TaRuO$_4$ (space group P2$_1$/c, No. 14), +3.6% uniaxial deformation along [001]
functional: DFT (LDA)
largest spin moment on one atom: 0.006 μB

NdFeNi$_4$ (space group P$\bar{6}$m2, No. 187), pressurized to 4 GPa
functional: DFT (PBEsol)
largest spin moment on one atom: 2.794 μB

K$_2$MnF$_4$ (space group I4/mmm, No. 139)
functional: DFT (PBEsol)
largest spin moment on one atom: 4.442 μB
lab value: ordered moment = 4.54 μB (K2NiF4 type, single crystal, for Mn, 4.2 K, neutron scattering)

Ca$_3$MnO$_4$ (space group C2/m, No. 12), ε$_{biax}$ = +1% in the (010) plane
functional: DFT (r2SCAN)
largest spin moment on one atom: 4.520 μB

elpasolite Rb$_2$NaNiF$_6$
functional: DFT (r2SCAN)
largest spin moment on one atom: 1.010 μB

Na4CuPdF8 (space group P-1), +1.2% biaxial strain in the (001) plane
functional: DFT (PBEsol)
largest spin moment on one atom: 0.694 μB
energy relative to the unstrained cell: 0.696 meV/atom
mean in-plane stress, positive in tension: 0.693 GPa

MnZnS$_2$ (space group Cm, No. 8), under biaxial strain of +1% in the (001) plane, other dimensions fixed
functional: DFT (PBEsol)
largest spin moment on one atom: 4.603 μB

MnS (space group Cmc2$_1$, No. 36), -1.5% uniaxial deformation along [100]
functional: DFT (LDA)
largest spin moment on one atom: 3.691 μB
lab value: unstrained MnS (α, Fm-3m): ordered moment = 5 μB (for Mn, 4.2 K)

KLaCrO$_3$ (space group C2, No. 5)
functional: DFT (PBEsol)
largest spin moment on one atom: 2.447 μB

FeMn2Pb2O8 (space group P21/m)
functional: PBE+U
largest spin moment on one atom: 3.700 μB

rhombohedral CrBr$_3$, ε$_{biax}$ = -1.5% in the (0001) plane
functional: PBE0
largest spin moment on one atom: 3.093 μB
lab value: unstrained CrBr3 (rhombohedral BiI3 type, R-3): ordered moment = 2.83 μB (for Cr, polarized neutron diffraction)

Gd$_3$Fe$_2$AlGe$_2$ (space group Cmcm, No. 63)
functional: PBE+U
largest spin moment on one atom: 7.050 μB

MnGa$_4$ (space group Im$\bar{3}$m, No. 229)
functional: RPBE
largest spin moment on one atom: 1.249 μB
lab value: ordered moment = 0.8 μB (cubic PtHg4 type, for Mn, 1.5 K, neutron powder diffraction)

Y$_5$Fe$_2$Co$_3$Ge (space group Cmcm, No. 63)
functional: DFT (PBE)
largest spin moment on one atom: 1.570 μB

BaMnSb2 (space group I4/mmm), -0.5% biaxial strain in the (001) plane
functional: DFT (PBE)
largest spin moment on one atom: 3.771 μB
energy relative to the unstrained cell: 0.367 meV/atom
mean in-plane stress, positive in tension: -0.393 GPa
lab value: BaMnSb2 (I4/mmm): ordered moment = 3.95 μB (for Mn, at 4 K, by neutron diffraction, on a single crystal)

EuAgBi (space group P6$_3$/mmc, No. 194), under biaxial strain of +3% in the (0001) plane, other dimensions fixed
functional: DFT (PBEsol)
largest spin moment on one atom: 6.605 μB
energy relative to the unstrained cell: 20.97 meV/atom
mean in-plane stress, positive in tension: 4.123 GPa

Rb$_2$KCo$_2$O$_4$ (space group Fdd2, No. 43)
functional: PBE+U
largest spin moment on one atom: 2.880 μB

Eu$_3$In$_2$O$_5$F$_2$ (space group I4/mmm, No. 139), cell parameters taken from Ba$_3$In$_2$O$_5$F$_2$
functional: LDA+U
largest spin moment on one atom: 6.775 μB

CdMnSe$_2$ (space group Cm, No. 8), +0.75% uniaxial deformation along [001]
functional: DFT (LDA)
largest spin moment on one atom: 3.978 μB

Cu$_2$V$_4$O$_{11}$ (space group C2/m, No. 12)
functional: DFT (r2SCAN)
largest spin moment on one atom: 0.000 μB

K5MnO4 (space group Pmn21)
functional: PBE+U
largest spin moment on one atom: 3.790 μB

Ni4Zr2Si4Ge (space group Ibam)
functional: DFT (PBE)
largest spin moment on one atom: 0.000 μB

MnPSe3 (space group R-3), +4.5% shear strain between [11-20] and [1-100]
functional: rev-vdW-DF2
largest spin moment on one atom: 4.112 μB
energy relative to the unstrained cell: 4.025 meV/atom
shear stress: 1.249 GPa
lab value: unstrained MnPSe3 (layered rhombohedral, R-3): ordered moment = 4.666 μB (powder, for Mn, 15 K, neutron magnetic PDF)

La2CoIrO6 (space group P21/c)
functional: PBE+U
largest spin moment on one atom: 2.690 μB